GGA-PBE predicts that monoclinic ScGaAl$_{2}$O$_{6}$ (Cm) has an average volume per atom of 11.0 Å³/atom. CHGNet 0.3.0 (machine-learned potential) gives cubic K$_{2}$AgFeF$_{6}$ (Fm$\bar{3}$m) an average volume per atom of 16.8 Å³/atom. GGA-PBE gives cubic BaFeO$_{3}$ (+0.5% (001) biaxial strain) an average volume per atom of 12.5 Å³/atom. When unstrained BaFeO3 (R3m) is measured, the volume is 13.08 Å³/atom (293 K, diffraction). PET-OMat-S (machine-learned potential) predicts that tetragonal PtCuGa$_{2}$ (P4/mmm) has an average volume per atom of 14.8 Å³/atom.